K2Ca4Si8O21 (P-1): theory against experiment

### Volume
| source | value | notes |
|---|---|---|
| r²SCAN | 13.74 Å³/atom | calculated |
| lab | 13.75 Å³/atom | 298 K, diffraction |